DFT results

- TiZrHf2O8 (#38): r²SCANh computed band gap Eg 4.0 eV
- Ti2PdRuGe4 (#6): GGA-PBEsol mean atomic volume 16 A^3/atom
- SnSiO4 (#4), -1.5% axial strain in the [001] direction: GGA-PBEsol a 5.271 angstrom, b 8.886 angstrom, c-axis lattice parameter 5.214 angstrom, ρ_calc 3.260 g/cc, mean NN distance 1.677 angstrom, shortest O nearest-neighbour distance 1.615 angstrom
- 3C-SiC (#216), -1% axial strain in the [001] direction: SCAN (remark: without LO-TO splitting) ω_max(Γ) 795 cm⁻¹ [experiment: unstrained SiC (3C (zinc blende), F-43m): highest zone-centre phonon 797.5 cm⁻¹ (292 K, FTIR reflectance)]
- fcc Al: r²SCAN+SOC D(E) averaged from about 0.2 eV below to about 0.2 eV above EF 0.361 states/eV per atom, average Fermi velocity 15.23 10⁵ m/s
- GaFe3O6 (#146), +1% biaxial strain parallel to (0001): mBJ maximum site-projected spin moment 4.093 μ_B
- wurtzite InAs (P63mc): HSE computed direct band gap 0.249 eV [experiment: InAs (wurtzite, P63mc): band gap 0.48 eV (nanostructure, 10 K, polarized photocurrent spectroscopy)]
- CdPb4Se3Te2 (#8): HSE computed band gap Eg 1.1 eV
- ReVLi4O6 (#15): r²SCAN maximum site-projected spin moment 1.730 μ_B
- NbHf6C4N3 (#160), -1% biaxial strain parallel to (11-20): GGA-PBEsol mean atomic volume 12 A^3/atom
- cubic perovskite TiPbO3: PBEsol+U mean atomic volume 12 A^3/atom [experiment: TiPbO3 (P4mm): volume 12.67 Å³/atom (158 K, diffraction)]
- ZrCl4 (#13), external pressure of 6 GPa: GLLB-SC conduction-band effective mass 1.21 m0